DFT results

Compound & Symmetry & System & observed & Theory & Remark & Result \\
\hline
Hf3Zr2C5 & R-3m & +1.8% shear strain between [0001] and [1-100] & - & r²SCAN & - & D(E) averaged from about 0.2 eV below to about 0.2 eV above E$_{F}$ 0.124 states/eV per atom \\
CsCaIBr2 & P4/mmm & - & - & PET-OMAD-S (machine-learned potential) & - & mean atomic volume 39 Å³/atom \\
AgCu2Al & R-3m & - & - & optB88-vdW & without LO-TO splitting & top zone-centre optical mode 291 cm-1 \\
ZnGaInO$_{4}$ & #160 & - & ZnGaInO4 (amorphous): electron mass 0.34 m_e & r²SCAN & - & electron effective mass 0.21 m0 \\
Ni$_{5}$Pt$_{3}$CoFe$_{3}$ & #25 & ε$_{biax}$ = -2.25% in the (001) plane & - & PBE & - & D(E) averaged from about 0.4 eV below to about 0.4 eV above E$_{F}$ 0.882 states/eV per atom; DOS spin polarization near E$_{F}$ -51.92 %; maximum spin magnetic moment on a single atom 2.974 μ_B; strain energy 11.76 meV atom⁻¹; direction-averaged in-plane stress σ$_{ip}$ (positive for tension) -6.854 GPa \\
tetragonal SnO & - & ε$_{biax}$ = +3% in the (001) plane & unstrained SnO (P4/nmm): smallest direct gap 2.5 eV & LDA & - & theoretical lowest direct bandgap 1.871 eV \\
GeSiCSn & #8 & P = 20 GPa & - & AM05 & - & D(E) averaged from about 0.2 eV below to about 0.2 eV above E$_{F}$ 0.289 states/eV per atom \\
ScInAl2N4 & I-4 & - & - & PBE & - & length of lattice vector a 4.723 Å; lattice constant c 9.157 Å; mass per unit volume 4.385 g/cc; mean distance to the closest neighbouring atom 1.974 Å \\
ZrHfO$_{4}$ & #59 & +1% strain along the [100] axis, no transverse cell relaxation & - & SevenNet-0 (machine-learned potential) & - & strain energy 1.181 meV atom⁻¹; stress along the uniaxial loading direction (positive for tension) 3.266 GPa \\
Nb$_{3}$Ge & #221 & - & Nb3Ge (Pm-3n): volume 17.25 Å³/atom (diffraction) & r²SCAN & - & mean atomic volume 17 Å³/atom \\
L10 AuCu & P4/mmm & - & - & PBE & - & elastic constant C$_{33}$ 154.9 GPa; elastic constant C$_{44}$ 54.63 GPa; direction-averaged ω$_{p}$ 8.057 eV; basal-plane Drude plasma energy ħω_p 8.011 eV; ω$_{p}$ ∥ c 8.148 eV; direction-averaged ρλ 8.600 10⁻¹⁶ Ω m² \\
K5AgTe3 & P-62m & - & - & PET-OMat-S (machine-learned potential) & - & formation energy from the elements -0.8 eV/atom \\
ZrHf$_{3}$O$_{8}$ & #115 & ε$_{biax}$ = +1.2% in the (001) plane & - & LDA & - & mean atomic volume 11 Å³/atom \\
zinc-blende ZnS & - & ε$_{biax}$ = -0.5% in the (001) plane & unstrained ZnS (F-43m): volume 19.84 Å³/atom (diffraction) & PBE & - & mean atomic volume 21 Å³/atom \\
cubic HfPbO$_{3}$ & - & - & HfPbO3 (Pbam): volume 14.12 Å³/atom (diffraction) & SCAN & - & mean atomic volume 14 Å³/atom \\
L12 GaPt$_{3}$ & #221 & - & - & SevenNet-l3i5 (machine-learned potential) & - & K$_{0}$ 217 GPa \\
Ti$_{2}$PbBaO$_{6}$ & #123 & - & - & RPBE & doubtful & directionally averaged hole effective mass (harmonic mean) 1.570 m0 \\
LiFe5O4F8 & Cmmm & - & - & r²SCAN & - & maximum spin magnetic moment on a single atom 4.140 μ_B \\
GaNaK$_{2}$Cl$_{6}$ & #225 & - & - & PBEsol & - & formation energy from the elements -1.6 eV/atom \\
Pb$_{8}$S$_{6}$SeTe & #166 & ε_[0001] = -0.5%, uniaxial & - & PBE & - & length of lattice vector a 4.321 Å; lattice constant c 84.17 Å; mass per unit volume 7.529 g/cc; mean distance to the closest neighbouring atom 3.030 Å; shortest bond length from S to its first coordination sphere 3.005 Å; maximum first-shell S–neighbour separation r$_{max}$ 3.018 Å \\
AlGa$_{2}$PAs$_{2}$ & #156 & ε$_{biax}$ = +0.75% in the (11$\bar{2}$0) plane & - & PBEsol & doubtful & ⟨ε$_{∞}$⟩ 11.54; mean long-wavelength refractive index 3.396 \\
Ni$_{3}$Pt$_{3}$FeMn & #115 & ε$_{biax}$ = +3% in the (001) plane & - & PBE & - & mean atomic volume 14 Å³/atom \\
Co5Ag6Ni & P3m1 & - & - & PBE & - & mean atomic volume 14 Å³/atom \\
CuSbF$_{4}$ & #65 & P = 12 GPa & - & PBE & - & mean atomic volume 13 Å³/atom \\
Sc2InGaS6 & P-6m2 & - & - & TPSS & - & mean atomic volume 22 Å³/atom \\
β-SnSe & - & - & SnSe (Pnma): band gap 0.92 eV (single crystal, grown by chemical vapour transport) & HSE06@PBE & doubtful: the k-points may have missed a band edge, or a crossing of bands & theoretical E$_{gap}$ 0.6 eV \\
Zn$_{2}$MgO$_{3}$ & #186 & - & - & PBEsol & doubtful: it includes the strain energy of another functional's geometry & ΔE relative to the P3m1 ordered structure (33% unlike pairs) 0.286 meV atom⁻¹ \\
CsKH$_{6}$SnO$_{6}$ & #146 & - & - & HSE06@PBE & - & theoretical E$_{gap}$ 5.4 eV \\
WC-type TaAs & - & ε$_{biax}$ = -3% in the (0001) plane & - & PBE & - & ε$_{zz}$ (z normal to the (0001) plane) 2.515 % \\
Sn2GeSiO8 & Pmmm & - & - & mBJ & - & electron effective mass 0.28 m0 \\
alpha-Si3N4 & P31c & - & optical gap 5.6 eV (powder, diffuse reflectance edge) & RPBE & - & theoretical lowest direct bandgap 4.832 eV \\
TaBiBa$_{2}$O$_{6}$ & #38 & input structure: Amm2 (No. 38) & - & MACE-MPA-0+D3(BJ) (machine-learned potential) & without LO-TO splitting & top zone-centre optical mode 753 cm-1 \\